Calculated properties

## rutile TiO<sub>2</sub> (P4<sub>2</sub>/mnm)
PBE results
ρ: 4.144 g/cm3
mean nearest-neighbour distance: 1.959 Å
unit cell dimension a: 4.646 Å
unit-cell edge length c: 2.965 Å
shortest interatomic distance involving Ti: 1.959 Å
lab value: density 4.25 g/cm³ (rutile, synthetic), a = 4.59, c = 2.96 Å (powder, X-ray diffraction)

## MgZnSn2O6 (R3)
GW (G₀W₀@PBEsol) results
calculated smallest direct gap: 4.183 eV

## hexagonal ZnO (P6<sub>3</sub>/mmc)
LDA (VWN) results
remark: doubtful: it includes the strain energy of another functional's geometry
energy relative to wurtzite: 294.6 meV/atom

## GeTa4C4Sn (P3m1), +2.25% shear strain between [11-20] and [1-100]
MACE-MPA-0 (machine-learned potential) results
energy difference ΔE with respect to the unstrained lattice: 0.472 meV/atom
τ: 0.428 GPa

## B2 NiAl (Pm-3m), +1% axial strain in the [110] direction
EAM (force field) results
energy difference ΔE with respect to the unstrained lattice: 0.572 meV/atom
axial stress under uniaxial loading (tensile positive): 1.631 GPa

## orthorhombic Te<sub>2</sub>V<sub>2</sub>O<sub>9</sub> (Fdd2), -1.5% (001) biaxial strain
PBEsol results
energy difference ΔE with respect to the unstrained lattice: 1.747 meV/atom
average in-plane normal stress (+ tensile, − compressive): -1.158 GPa

## β-Ga<sub>2</sub>Se<sub>3</sub> (Cc)
PBEsol results
volume per atom: 24.5 Å^3/atom
lab value: volume 24.56 Å³/atom (diffraction)

## 1T-MoS<sub>2</sub>
non-SCC DFTB+LJ (tight binding) results
calculated band gap E<sub>g</sub>: 0.00 eV

## tetragonal Ba<sub>2</sub>AlTaO<sub>6</sub> (P4/mmm), same cell size and shape as Sr<sub>2</sub>AlTaO<sub>6</sub>
HSE06@PBE results
calculated smallest direct gap: 3.073 eV

## T-La<sub>2</sub>CuO<sub>4</sub> (I4/mmm), +2% strain along the [001] axis, no transverse cell relaxation
r2SCAN results
electronic density of states near the Fermi level (within about 0.2 eV): 0.139 states/eV per atom
energy difference ΔE with respect to the unstrained lattice: 4.148 meV/atom
axial stress under uniaxial loading (tensile positive): 5.208 GPa

## cubic Cs3Sb (Fm-3m), -1% uniaxial strain along [110]
PBE results
energy difference ΔE with respect to the unstrained lattice: 0.172 meV/atom
axial stress under uniaxial loading (tensile positive): -0.098 GPa

## monoclinic AlGa<sub>5</sub>N<sub>6</sub> (Cm)
PET-OMAD-S (machine-learned potential) results
heat of formation: -0.76 eV atom⁻¹

## hexagonal PdGe (P6<sub>3</sub>/mmc), NiAs-type starting geometry
PBEsol results
remark: doubtful: it includes the strain energy of another functional's geometry
total energy with respect to the Pnma structure: 99.69 meV/atom

## Co3Cu4 (R-3m), +2% biaxial strain in the (0001) plane
PBEsol results
volume per atom: 11.2 Å^3/atom

## zinc blende TaN (F-43m)
optB86b-vdW results
volume per atom: 13.3 Å^3/atom
lab value: TaN (P6/mmm): volume 11.28 Å³/atom (diffraction)

## monoclinic In<sub>3</sub>Ga<sub>2</sub>AlN<sub>6</sub> (Cm), +0.5% axial strain in the [001] direction
PBE results
hole effective mass (harmonic mean over directions): 0.284 m0

## Ti3N2O3 (Cm), +0.5% biaxial strain in the (010) plane
r2SCAN results
hole effective mass (harmonic mean over directions): 1.037 m0
energy difference ΔE with respect to the unstrained lattice: 0.451 meV/atom
average in-plane normal stress (+ tensile, − compressive): 1.564 GPa

## cubic LiPdGa<sub>2</sub> (Fm-3m)
PET-OMat-S (machine-learned potential) results
remark: without LO-TO splitting
maximum zone-center phonon frequency (no LO-TO splitting): 336 1/cm

## tetragonal NbN (I4<sub>1</sub>md)
HSE06 results
calculated band gap E<sub>g</sub>: 0.86 eV
lab value: NbN (Fm-3m): band gap 0 eV (a metal, no gap)

## monoclinic Sn<sub>4</sub>Si<sub>4</sub>C<sub>5</sub>Ge<sub>3</sub> (Pm)
LDA results
electronic density of states near the Fermi level (within about 0.4 eV): 0.135 states/eV per atom

## InGaAl2Sb4 (#115)
PBE results
remark: doubtful: the gap is so narrow that the bands may be inverted
effective mass of electrons: 0.02 m0

## CoCu5Sn6 (R-3)
PBE results
unit cell dimension a: 7.123 Å
unit-cell edge length c: 15.43 Å
ρ: 8.004 g/cm3
mean nearest-neighbour distance: 2.572 Å
minimum first-shell distance around Cu: 2.524 Å
largest Cu–ligand distance in the first coordination shell: 2.757 Å

## tetragonal HfZrO<sub>4</sub> (I4<sub>1</sub>/a), +1.5% (001) biaxial strain
r2SCAN results
calculated band gap E<sub>g</sub>: 4.52 eV

## Ba<sub>3</sub>SnO<sub>4</sub>, sheet, same cell size and shape as Sr<sub>3</sub>SnO<sub>4</sub>
SCAN results
remark: doubtful
EA: 2.53 eV

## rhombohedral GaAl<sub>4</sub>P<sub>2</sub>Sb<sub>3</sub> (R3m), -0.75% (10-10) biaxial strain
PBEsol results
volume per atom: 25.2 Å^3/atom

## cubic Cu<sub>2</sub>S (Pn-3m)
PBE+U results
remark: doubtful
hole effective mass (harmonic mean over directions): 0.841 m0
lab value: Cu2S (phase not stated): hole mass 0.7 m_e (300 K)

## BiScSeTe2, sheet
PBEsol results
remark: doubtful: the k-points may have missed a band edge, or a crossing of bands
ionization potential (IP): 5.40 eV

## Hf<sub>3</sub>SSe<sub>3</sub>Te<sub>2</sub>, sheet
HSE06 results
remark: doubtful: this k-mesh is coarse for a metal
ionization potential (IP): 5.27 eV

## hexagonal MnNBr (P-6m2)
r²SCAN+rVV10 results
remark: not the ground state
volume per atom: 18.6 Å^3/atom

## cubic V<sub>6</sub>AuSi (Pm-3)
MACE-MPA-0 (machine-learned potential) results
heat of formation: -0.25 eV atom⁻¹

## orthorhombic Pd<sub>5</sub>AuSn<sub>2</sub> (Pmm2), at 2.5 GPa
LDA results
calculated band gap E<sub>g</sub>: 0.00 eV

## Ga2AlAs3 (P3m1)
PBEsol+D3(BJ) results
lowest zone-centre optic mode frequency (negative when imaginary): 55.35 1/cm